Crystal  Symmetry  Method  Result  experiment
Y5Sn3  P63/mcm  r2SCAN0  volume per atom 28.5 Å³ per atom  volume 28.03 Å³/atom (diffraction)
orthorhombic holmium cobaltite  Pnma, no. 62  PBE0  lattice parameter a 5.373 Å; cell parameter along the b axis 7.316 Å; unit-cell parameter c 5.102 Å  a = 5.416, b = 7.375, c = 5.144 Å (diffraction, on the paper's own axes)
delafossite palladium cobaltate  -  vdW-DF2  bulk modulus K 169 GPa  bulk modulus 224 GPa (delafossite, 3rd-order Birch-Murnaghan fit, high-pressure XRD)
Laves phase RbBi2  -  rev-vdW-DF2  volume per atom 36.6 Å³ per atom  -
bowieite (rhodium sesquisulfide)  -  PET-OMat (a learned potential that was trained on PBE), at its own relaxed structure and not DFT's  volume per atom 15.9 Å³ per atom  volume 15.54 Å³/atom (diffraction)
monoclinic erbium(III) chloride  C2/m, no. 12  rVV10  volume per atom 29.2 Å³ per atom  -
spessartine (Mn3Al2Si3O12)  -  BLYP  E_f -2.50 eV atom⁻¹  formation enthalpy -5695 kJ/mol, or -2.951 eV/atom (polycrystal)
orthorhombic BaSm2ZnO5  Pnma, no. 62  DFT (LDA)  volume per atom 13.9 Å³ per atom  volume 14.66 Å³/atom (diffraction)
Pb3(B3O7)(NO3)  Pnma  PBE0  calculated direct gap Eg^dir 5.30 eV  -
C15 LaRu2  Fd-3m, no. 227  rVV10  lattice parameter a 7.791 Å  a = 7.702 Å (experimental value quoted from Compton and Matthias)
L21 Pd2TiIn  -  rVV10  magnetic moment 0.00 μB per atom  -
CsCl-type thallous bromide  Pm-3m, no. 221  DFT (LDA)  longitudinal sound speed cl 2.48 km s⁻¹; shear sound velocity 1.25 km s⁻¹; Debye temperature 137 K  longitudinal speed of sound 2.139 km/s (CsCl type, single crystal, 300 K, Hill average of single-crystal constants, ultrasonic pulse), transverse speed of sound 1.096 km/s (CsCl type, single crystal, 298 K, Hill average of single-crystal constants, ultrasonic pulse), Debye temperature 114 K (from elastic constants)